First-principles data

## Bi2SnZn(001) slab [I-42d]
r²SCAN+rVV10 results
surface energy per unit area: 0.59 J m-2

## columbite-type Nb2MgO6
HSE results
calculated band-gap energy: 5.30 eV
experiment: optical gap = 4.2 eV (single crystal, 15 K, optical absorption edge)

## ZnBa3ON2 [P4/mmm]
r²SCAN results
heat of formation: -1.17 eV atom⁻¹

## Al2ZnTi [P4/mmm]
r²SCAN+rVV10 results
heat of formation: -0.42 eV atom⁻¹
experiment: Al2ZnTi (alloy, Pm-3m): formation enthalpy = -140 kJ/mol (300 K, direct drop calorimetry)